{"formula": "CdZn4Se5", "sg": "I-4m2", "xc": "r2SCAN+rVV10", "calculated band gap [eV]": 1.59, "observed": "Cd0.2Zn0.8Se (alloy, zincblende, F-43m): band gap 2.37 eV (film, 300 K, spectroscopic ellipsometry)"}
{"formula": "Ba₂MnB₆O₁₂", "sg": "R3̄", "xc": "HSE06 hybrid DFT", "calculated band gap [eV]": 5.06}